wolframite-type NiMoO4 in P2/c, -2% biaxial strain in the (010) plane
functional: PBEsol+DMFT
remark: not the ground state
calculated band gap: 2.66 eV
measured: unstrained NiMoO4 (P2/c): band gap = 1.7 eV (polycrystal, 295 K, optical reflectance edge)

Pb2Cd2S3Se in R-3m, +3.6% shear strain between [1-100] and [0001]
functional: DSH+SOC
calculated band gap: 0.80 eV

Ag10InSn in C2/m, (001) plane strained biaxially by -1.5%
functional: TM
calculated band gap: 0.00 eV

phosphorus trichloride in P63, pressure: 0.5 GPa
functional: r2SCAN+D3(BJ)
calculated band gap: 4.23 eV

W2AlC in P63/mmc
functional: HSE12s
calculated band gap: 0.00 eV

Gd2Si2O7 in C2/m
functional: HSE06
calculated band gap: 6.29 eV

dicobalt carbide in Pnnm, -1.2% axial strain in the [100] direction
functional: HSE06
calculated band gap: 0.00 eV

Sr2CuAl in R3m
functional: HSE06
calculated band gap: 0.00 eV

stannous chloride in C2/m, (100) plane strained biaxially by -1.2%
functional: rVV10
calculated band gap: 2.06 eV
measured: unstrained SnCl2 (Pnma): band gap = 3.9 eV

Au2CdSnSeSTe2 in Cm
functional: r2SCAN-L
calculated band gap: 0.19 eV

ordered Si0.5Ge0.5 in Imm2, pressure: 1.5 GPa
functional: LDA
calculated band gap: 0.00 eV
measured: Si0.5Ge0.5 (alloy, amorphous): optical gap = 1.43 eV (film, hydrogenated a-Si,Ge:H, about 50 at.% Ge, magnetron sputtered, Tauc plot)

germanium disulfide in P63mc, at the lattice parameters of TiS2
functional: r2SCAN+D3(BJ)-ATM
calculated band gap: 0.80 eV
measured: unstrained GeS2 (phase not stated): band gap = 3.4 eV